Calculated properties

GeSiO4 (P3121) by hybrid DFT (HSE06) => calculated smallest direct band-gap energy E_g,dir 6.61 eV
CaGa₂Te₄ (Cccm, no. 66) by hybrid DFT (HSE06) => calculated smallest direct band-gap energy E_g,dir 1.22 eV, calculated SOC-corrected band gap 0.89 eV
Ag₅SbS₄ (Cmc2₁, no. 36) by r²SCANh => calculated smallest direct band-gap energy E_g,dir 1.60 eV, theoretical density 6.15 g/cc, energy relative to competing phases 6 meV atom⁻¹; vs observed: band gap 1.62 eV (stephanite, powder, diffuse reflectance spectroscopy), density 6.275 g/cm³ (stephanite, natural mineral, specific gravity)
orthorhombic bismuth metasilicate (Cmc2₁, no. 36) by hybrid DFT (HSE06) => calculated smallest direct band-gap energy E_g,dir 4.02 eV, calculated SOC-corrected band gap 3.69 eV
CaLa2Te4 (I-42d) by hybrid DFT (HSE06) => calculated smallest direct band-gap energy E_g,dir 1.85 eV, calculated SOC-corrected band gap 1.53 eV
BaAs₂ (Pc, no. 7) by hybrid DFT (HSE06) => calculated smallest direct band-gap energy E_g,dir 0.85 eV
BaAg₂Hg₂O₄ (P4/nbm, no. 125) by hybrid DFT (HSE06) => calculated smallest direct band-gap energy E_g,dir 2.46 eV
K2Cu(C2H3O2N3)2·4H2O (P21/c) by hybrid DFT (HSE06) => calculated smallest direct band-gap energy E_g,dir 4.97 eV